Calculated properties

Within DFT (LDA), TiO2(B) in C2/m (+2.4% isotropic strain within the (001) plane) is found to have a volume of 11.9 Å³ per atom. Experimentally, unstrained TiO2 (P42/mnm) has a volume of 10.39 Å³/atom (diffraction).
MoLiCsSe4 in F-43m was studied in RPBE (remark: without LO-TO splitting), where its top optical phonon equals 341 cm⁻¹.
Within MACE-MPA-0 (machine-learned potential), ordered Ta0.25Nb0.75P in C2/m is found to have a volume of 16.3 Å³ per atom.
MnSe in P63/mmc ((10-10)-plane biaxial strain: +1.5%, cell clamped out of plane) was studied in DFT (PBE), where its net moment equals 0.00 μB per atom.
Cd3Y in Fm-3m (P = 2 GPa) was studied in DFT (PBEsol), where its lowest optical phonon at the zone centre (negative if imaginary) equals 106.1 cm⁻¹.
Within DFT (PBEsol), ordered PdSi0.25Ge0.75 in Pm (P = 5 GPa) is found to have a volume of 15.0 Å³ per atom.
Ge4Se3S in Pm was studied in rev-vdW-DF2, where its lattice constant a equals 4.391 Å, its lattice constant b equals 3.835 Å, its lattice constant c equals 10.85 Å, its density equals 5.084 g/cm³ and its mean distance to the nearest neighbour equals 2.542 Å.
Within DFT (PBEsol), ordered SrHf0.5Ti0.5O3 in P4/m (uniaxially strained by -1.5% along [001]) is found to have a volume of 12.6 Å³ per atom.
Ag4ScMg3 in Im-3m was studied in DFT (PBE), where its volume equals 19.2 Å³ per atom.
Nb2PbSrO6 in P4/mmm (+2% isotropic strain within the (001) plane) was studied in SevenNet-l3i5 (machine-learned potential), where its energy relative to the unstrained cell equals 11.70 meV/atom and its mean in-plane stress, positive in tension equals 6.582 GPa.
Within DFT (PBEsol), a 2D sheet of Ga6TeSe2S3 is found to have a hole mass (harmonic mean over directions) of 0.249 m_e.
Within DFT (PBEsol), YGaO3 in R32 (R32 order with 57% unlike pairs) is found to have an energy of formation of -2.65 eV per atom.
Ag3Ge in Pm-3m was studied in DFT (PBE), where its density of states within about 0.2 eV of the Fermi level equals 0.336 states/eV per atom, its mean Fermi velocity equals 10.02 10⁵ m/s, its Drude plasma energy (mean over directions) equals 7.360 eV and its resistivity times mean free path, ρλ (mean over directions) equals 9.748 10⁻¹⁶ Ω m².
Within WC, ordered In0.8Ga0.2N in R-3m is found to have a calculated band gap of 0.20 eV. Experiment gives In0.8Ga0.2N (alloy, P63mc) a band gap of 0.98 eV (film, 10 K, photoluminescence).
Within HSE06@PBE, a 2D sheet of SnMg2Br6 (in-plane ε_xx = ε_yy = +1.5%) is found to have an electron affinity of 3.31 eV.
Within DFT (PBE), NbP in F-43m is found to have an energy of formation of -0.09 eV per atom.
Bi2NiSiO6 in R3 was studied in DFT (PBEsol) (remark: doubtful), where its density equals 8.962 g/cm³.
WHfO4 in Cmmm was studied in DFT (LDA), where its density of states within about 0.2 eV of the Fermi level equals 0.701 states/eV per atom.
In2CO in P-6m2 was studied in SevenNet-l3i5 (machine-learned potential), where its volume equals 15.8 Å³ per atom.
Within DFT (PBEsol), Al3NPAs in P3m1 is found to have a volume of 17.6 Å³ per atom.
Within DFT (PBE), ordered Ta0.5Nb0.5P in Imm2 is found to have a volume of 15.9 Å³ per atom.
ordered Mg0.5Cd0.5Cr2Se4 in F-43m (FM spin arrangement) was studied in DFT (PBEsol), where its volume equals 21.5 Å³ per atom.
L10 PtFe in P4/mmm was studied in LDA (VWN), where its density of states within about 0.2 eV of the Fermi level equals 0.686 states/eV per atom, its mean Fermi velocity equals 4.850 10⁵ m/s, its spin polarisation near the Fermi level equals -28.88 % and its largest spin moment on one atom equals 2.811 μB. In the lab, it shows an ordered moment of 2.8 μB (for Fe, by neutron diffraction, on a bulk sample).
Within PET-MAD-S 1.6 (machine-learned potential), 27R-SiC (uniaxially strained by +0.8% along [11-20]) is found to have an energy relative to the unstrained cell of 0.866 meV/atom and a uniaxial stress, positive in tension of 3.345 GPa.